First-principles data

[PBE] In3NP2 (space group P3m1): volume = 23 Å³/atom
[SevenNet-l3i5+D3(BJ) (machine-learned potential)] GdOBr (space group P4/nmm): volume = 20 Å³/atom
[PBE] trigonal MnCdSSe (space group No. 156), alternating spin-up and spin-down (10-11) planes: volume = 25 Å³/atom
[LDA] trigonal Bi2Pb2Te5 (space group No. 164): volume = 33 Å³/atom
[PET-OMAD-S (machine-learned potential)] monoclinic CoPdTi2Si4 (space group No. 6), under 3 GPa pressure: volume = 13 Å³/atom
[PBEsol] α-quartz silica: volume = 13 Å³/atom [lab value: volume = 12.56 Å³/atom (diffraction)]
[PBE+U] tetragonal scheelite BiVO4 (space group I41/a): volume = 13 Å³/atom [lab value: BiVO4 (Pbcn): volume = 13.46 Å³/atom (diffraction)]
[r²SCAN] monoclinic ZrTaCo4Si4 (space group No. 12): volume = 13 Å³/atom
[SevenNet-0 (machine-learned potential)] MgPb (space group P4/mmm), +3.6% biaxial strain in the (001) plane (remark: doubtful: it relaxed to a cell whose proportions differ from the given one's by over 8%): volume = 27 Å³/atom
[r²SCAN] Ca3LaGe8 (space group P-4m2), -0.5% biaxial strain in the (100) plane: volume = 24 Å³/atom
[PET-OMat-S (machine-learned potential)] HfTiO4 (space group Pc), -1% biaxial strain in the (010) plane: volume = 11 Å³/atom
[PBE] tetragonal TlCu2Se2 (space group No. 139), under biaxial strain of -1.2% in the (100) plane: volume = 22 Å³/atom
[r²SCAN] In2TeS (space group Fmmm), -0.8% biaxial strain in the (001) plane: volume = 30 Å³/atom
[PET-MAD-S 1.6+D3(BJ) (machine-learned potential)] orthorhombic barium nitridoborate (space group No. 19): volume = 19 Å³/atom [lab value: volume = 19.25 Å³/atom (diffraction)]
[rigid-ion Morse (force field)] orthorhombic Sn2GeSiO8 (space group No. 47), ε_[100] = +0.8%, uniaxial: volume = 10 Å³/atom
[PBE] BaCaZr2O6 (space group P4/mmm), started as P4/mmm (form 2): volume = 15 Å³/atom
[PBE+U] KBi5V4O18 (space group Cm): volume = 15 Å³/atom
[MACE-MPA-0 (machine-learned potential)] tetragonal BiScO2Te (space group No. 107): volume = 19 Å³/atom
[SevenNet-l3i5 (machine-learned potential)] orthorhombic CuGeAlAs2 (space group No. 47): volume = 21 Å³/atom
[r2SCAN+D3(BJ)] anatase (titanium dioxide), under biaxial strain of -2% in the (001) plane: volume = 11 Å³/atom [lab value: unstrained TiO2 (I41/amd): volume = 11.36 Å³/atom (diffraction)]
[r²SCAN] orthorhombic PZT 50/50 (space group No. 38): volume = 14 Å³/atom
[PET-MAD-S 1.6 (machine-learned potential)] rhombohedral Ga4Ni3Pt (space group No. 146): volume = 13 Å³/atom
[r²SCAN] tetragonal copper indium diselenide (space group No. 115): volume = 25 Å³/atom [lab value: CuInSe2 (I-42d): volume = 24.24 Å³/atom (diffraction)]
[GFN1-xTB (tight binding)] hexagonal lead selenide (space group No. 194): volume = 26 Å³/atom [lab value: PbSe (Fm-3m): volume = 28.45 Å³/atom (120 K, diffraction)]